First-principles data

Bi5O7I (space group Ibca) | r2SCAN+D4 | average volume per atom 19.5 Å³/atom; vs lab value: volume 19.24 Å³/atom (diffraction)
GaBeSiP$_3$ (space group P1) | r2SCAN+rVV10 | average volume per atom 17.7 Å³/atom
FeNdTe$_3$ (space group Pnma) | r2SCAN+rVV10 | average volume per atom 26.6 Å³/atom
BiSi2Se6 (space group P-1) | r2SCAN+rVV10 | average volume per atom 28.6 Å³/atom